First-principles data

Within DFT-LDA, 2H-CuGaO2 (P6_3/mmc, No. 194) is found to have a volume of 10.8 Å³ per atom. Experimentally, CuGaO2 (R-3m) has a volume of 11.32 Å³/atom (diffraction).
hexagonal-diamond Ge was studied in PET-OMat-S (machine-learned potential), where its volume equals 24.0 Å³ per atom. Experimentally, Ge (Fd-3m) has a volume of 22.63 Å³/atom (298 K, diffraction).
BaCdO2 (P4/mmm) was studied in DFT (PBEsol), where its volume equals 17.1 Å³ per atom. Measurements on BaCdO2 (Pnma) find a volume of 16.86 Å³/atom (diffraction).
InP was studied in PBE+D3, where its volume equals 26.3 Å³ per atom. In experiments on it, the volume is 25.41 Å³/atom (diffraction).
cooperite (PtS) was studied in GFN1-xTB (tight binding) (remark: doubtful: it relaxed to a cell whose proportions differ from the given one's by over 8%), where its volume equals 18.6 Å³ per atom. As measured, PtS (P42/mmc) has a volume of 18.36 Å³/atom (diffraction).
Within rev-vdW-DF2, HfOs (Pm-3m) is found to have a volume of 17.0 Å³ per atom. When HfOs (Pm-3m) is measured, the volume is 16.99 Å³/atom (diffraction).
Within DFT (PBEsol), scheelite-type CaMoO4 is found to have a volume of 12.8 Å³ per atom. As measured, it has a volume of 12.98 Å³/atom (diffraction).
Within DFT-LDA, Al3BN2P2 (P-4m2, No. 115) (under uniaxial strain of +1.6% in the [001] direction) is found to have a volume of 12.7 Å³ per atom.
Within MS2, Cs2AgBiBr6 (Fm-3m, No. 225) is found to have a volume of 36.2 Å³ per atom.
Within DFT (PBEsol), rock-salt BaSe (Fm-3m) is found to have a volume of 35.1 Å³ per atom. Experiment gives it a volume of 35.94 Å³/atom (diffraction).
NaLi2Co3O6 (C2/m, No. 12) was studied in PET-OMAD-S (machine-learned potential), where its volume equals 8.4 Å³ per atom.
Within DFT-LDA, Ga3P2Sb (I-4m2) is found to have a volume of 22.1 Å³ per atom.
KSnP (P6_3mc, No. 186) was studied in PET-OMAD-S (machine-learned potential), where its volume equals 28.7 Å³ per atom.
beta′-AuZn (ε_biax = -0.8% in the (001) plane) was studied in CHGNet 0.3.0 (machine-learned potential), where its volume equals 16.3 Å³ per atom. As measured, unstrained AuZn (Pm-3m) has a volume of 15.58 Å³/atom (diffraction).
MoSi2-type OsAl2 was studied in DFT (PBEsol), where its volume equals 13.8 Å³ per atom.
Within DFT (PBEsol), ZnSe (ε_biax = +1% in the (110) plane) is found to have a volume of 22.6 Å³ per atom. As measured, unstrained ZnSe (F-43m) has a volume of 22.55 Å³/atom (diffraction).
ScIn2AlN4 (Cmmm) was studied in PET-OMAD-S (machine-learned potential), where its volume equals 11.2 Å³ per atom.
GaP was studied in PET-MAD-S 1.6 (machine-learned potential), where its volume equals 20.2 Å³ per atom. Experiment gives it a volume of 20.24 Å³/atom (diffraction).
B6O (R-3m, No. 166) (ε_biax = -1% in the (0001) plane) was studied in DFT (PBEsol), where its volume equals 7.2 Å³ per atom. Experiment gives unstrained B6O (R-3m) a volume of 7.37 Å³/atom (diffraction).
Within PET-OMat-S (machine-learned potential), Ta3Al5 (P4/mmm, No. 123) is found to have a volume of 16.5 Å³ per atom.
Within DFT (PBEsol), T2-MgAl2C2 (P-3m1, No. 164) (ε_biax = -0.8% in the (11-20) plane) is found to have a volume of 11.2 Å³ per atom. Measurements on unstrained MgAl2C2 (P-3m1) find a volume of 11.49 Å³/atom (298 K, diffraction).
Within DFT (PBEsol), strontiofluorite (SrF2) is found to have a volume of 16.0 Å³ per atom. In the lab, it shows a volume of 16.26 Å³/atom (diffraction).
wurtzite BP (ε_biax = +2.4% in the (11-20) plane) was studied in MACE-MPA-0+D3(BJ) (machine-learned potential), where its volume equals 11.9 Å³ per atom. Experiment gives unstrained BP (F-43m) a volume of 11.68 Å³/atom (diffraction).
BiScInN3 (I4mm, No. 107) was studied in PET-MAD-S 1.6 (machine-learned potential), where its volume equals 13.7 Å³ per atom.
NbP (P-6m2, No. 187) was studied in optB88-vdW, where its volume equals 16.4 Å³ per atom.
Within PBE+U, MgZn2O3 (P3m1, No. 156) is found to have a volume of 11.6 Å³ per atom.
Within GFN1-xTB (tight binding), rutile-type RuO2 (under uniaxial strain of +1% in the [110] direction) is found to have a volume of 10.6 Å³ per atom. Experiment gives unstrained RuO2 (P42/mnm) a volume of 10.46 Å³/atom (diffraction).
Pt (under 10 GPa pressure) was studied in PET-OMAD-S (machine-learned potential), where its volume equals 14.5 Å³ per atom. In the lab, Pt (Fm-3m) at ambient pressure shows a volume of 15.08 Å³/atom (diffraction).
InSb was studied in DFT (PBE), where its volume equals 36.1 Å³ per atom. As measured, it has a volume of 33.85 Å³/atom (diffraction).
KRhO2 (R-3m, No. 166) was studied in DFT (PBEsol), where its volume equals 12.3 Å³ per atom.
Within r2SCAN meta-GGA, GaInP2 (P3m1) is found to have a volume of 23.1 Å³ per atom.
hcp Os was studied in DFT (PBE), where its volume equals 14.1 Å³ per atom. Experiment gives it a volume of 13.99 Å³/atom (diffraction).